When Ge1 Pd1 Pt3 Si3 [Pm] ((010)-plane biaxial strain: +1%, cell clamped out of plane) is calculated with AM05, the electronic density of states near the Fermi level (within about 0.2 eV) is 0.248 states/eV per atom, the ΔE vs. the undeformed cell is 3.551 meV per atom and the mean in-plane stress (negative in compression) is 3.838 GPa.
When L10 FePt [P4/mmm] is calculated with SevenNet-0 (machine-learned potential), the lowest zone-center optical phonon frequency (negative if imaginary) is 98.21 cm^-1.
When příbramite (CuSbSe2) [Pnma] ((010)-plane biaxial strain: -3%, cell clamped out of plane) is calculated with DFT (PBE), the average nearest-neighbor distance ⟨dNN⟩ is 2.451 angstrom, the shortest Cu–neighbor distance in the first coordination shell is 2.383 angstrom and the d_max from Cu to its first coordination shell is 2.409 angstrom.
When RbNaS [P4/nmm] is calculated with DFT (PBEsol), the atomic volume is 27 Å³/atom. Measurements on it find a volume of 27.78 Å³/atom (diffraction).
We ran HSE06@PBE on Ca1 Lu1 Na3 Se4 [P-43m] and found that its computed energy band gap is 3.3 eV.
When ordered W0.5Mo0.5Al5 [P312] (+1% equibiaxial strain in (10-10)) is calculated with SevenNet-l3i5 (machine-learned potential), the atomic volume is 16 Å³/atom.
We ran r2SCAN meta-GGA on ordered Mg0.5Zn0.5O [P3m1] and found that its atomic volume is 12 Å³/atom.
When 4H-Ag (shear strain of +2.25% between the [1-100] and [0001] directions) is calculated with DFT (PBE), the electronic density of states near the Fermi level (within about 0.2 eV) is 0.277 states/eV per atom, the mean carrier speed at the Fermi energy is 13.38 10⁵ m/s and the shear stress is 0.522 GPa.